Formula, Symmetry, Case, measured, Theory, Remark, Result
CuNiBa, "P6̄m2, No. 187", -, -, HSE06, -, density of states within about 0.2 eV of the Fermi level 0.428 states/eV per atom; mean Fermi velocity 5.639 10⁵ m/s
arsenic dioxide, "Im3̄m, No. 229", -, AsO2 (Pnma): volume 13.63 Å³/atom (diffraction), HSE06+D3(BJ), -, volume 10.4 Å³/atom
Zr2RuPd, Fm-3m, -, -, optB88-vdW, -, bulk modulus 164 GPa
PbRaSO₆, "P312, No. 149", -, -, TASK, -, calculated smallest direct gap 2.558 eV
titanium nitride, -, -, volume 9.51 Å³/atom (diffraction), PET-OMAD-S (machine-learned potential), -, volume 9.3 Å³/atom
HgCd₅Se₄Te₂, "P3m1, No. 156", "ε_[112̄0] = +1.5%, uniaxial", -, HSE06, -, volume 31.3 Å³/atom
ordered ZnS₀.₂₅Se₀.₇₅, "Cm, No. 8", -, -, revM11, -, calculated smallest direct gap 7.275 eV
LaMg₆Ca, "P6̄m2, No. 187", -, -, GGA-PBEsol, -, formation energy -0.06 eV/atom
La2AlGe, Amm2, -, -, GGA-PBEsol, -, volume 26.8 Å³/atom
TiAg₂BaF₈, "P2/m, No. 10", "(100) biaxial strain, ε = -1.5%", -, HSE06, -, calculated smallest direct gap 3.673 eV
Ga₅N₂As₃, "Imm2, No. 44", -, -, r²SCAN, -, formation energy -0.31 eV/atom
GaZn₃Sc₄, "R3̄m, No. 166", -, -, LDA, doubtful: it includes the strain energy of another functional's geometry, formation energy -0.48 eV/atom
Ti2Si2O7, C2/m, -, -, r²SCAN, doubtful: it relaxed to a cell whose proportions differ from the given one's by over 8%, formation energy -3.05 eV/atom
hexagonal yttrium disilicide, -, "ε_[0001] = -0.8%, uniaxial", "unstrained YSi2 (P6/mmm): a = 3.83, c = 4.14 Å (diffraction); unstrained YSi2 (hexagonal, P6/mmm): density 4.265 g/cm³ (X-ray)", r²SCAN, -, lattice constant a 4.088 Å; lattice constant c 3.949 Å; density 4.215 g/cm³; mean distance to the nearest neighbour 2.599 Å; shortest distance from Si to its first shell of neighbours 2.360 Å; longest distance from Si to its first shell of neighbours 2.360 Å
ZnTi₄C₂S, "P6̄m2, No. 187", -, -, SG4, -, volume 12.8 Å³/atom
Ga₂NiRhBa, "I4̄m2, No. 119", -, -, TM, -, volume 19.7 Å³/atom
InAg₅Sb, "P4/mmm, No. 123", -, -, WC, -, formation energy 0.08 eV/atom
AsTaO₄, "Cmc2₁, No. 36", -, -, GGA-PBEsol, -, lowest optical phonon at the zone centre (negative if imaginary) -171.2 cm⁻¹; mean electronic relative permittivity 5.629; long-wavelength refractive index (mean over directions) 2.373
AlZn₂AgTe₄, "I4̄2m, No. 121", -, -, HSE06, -, calculated band gap 2.02 eV
Ta₂ZrC, "P6₃/mmc, No. 194", cell parameters taken from ZrW₂C, -, r²SCAN, -, mean distance to the nearest neighbour 2.376 Å; mean distance from the Ta site to its 3 nearest neighbours 2.161 Å
HgZn2CdTe4, Pm, -, -, TASK, -, calculated smallest direct gap 1.386 eV
AlBP2, P3m1, -2% uniaxial strain along [11-20], -, GGA-PBEsol, -, volume 15.5 Å³/atom
MgSiSb₂, "Cm, No. 8", -, -, LDA, -, formation energy 0.03 eV/atom
NbZrAs, "I4/mmm, No. 139", -, -, PET-OMat-S (machine-learned potential), -, elastic constant C44 63.87 GPa; Poisson's ratio (Hill average) 0.356
HgNa₂GeSSe₃, "Cm, No. 8", -, -, GGA-PBEsol, -, formation energy -0.59 eV/atom
LaKO₂, "P6₃/mmc, No. 194", -, -, MACE-MPA-0 (machine-learned potential), without LO-TO splitting, highest zone-center phonon frequency 470 cm-1
CuNi, "Amm2, No. 38", -, -, r2SCAN+rVV10, -, volume 10.8 Å³/atom
Mg₂Ba₂P₂O, "I4/mmm, No. 139", -, -, AM05, -, mean electron effective mass 0.17 m_e
Co₅NbTi₄, "P4/mmm, No. 123", -, -, SevenNet-0 (machine-learned potential), -, lowest optical phonon at the zone centre (negative if imaginary) 38.76 cm⁻¹
InK₂CsCl₆, "R3, No. 146", "(0001) biaxial strain, ε = +2%", -, PET-MAD-S 1.6+D3(BJ) (machine-learned potential), -, volume 33.6 Å³/atom
ordered Al₀.₂₅In₀.₇₅P, "P4̄3m, No. 215", "-3% strain along [111], no Poisson relaxation", "Al0.25In0.75P (alloy, P63mc): band gap 2.05 eV (nanostructure, 300 K, cathodoluminescence)", PBE0, -, calculated smallest direct gap 2.756 eV
WTa2V3C3, P3m1, -, -, r²SCAN, -, volume 12.1 Å³/atom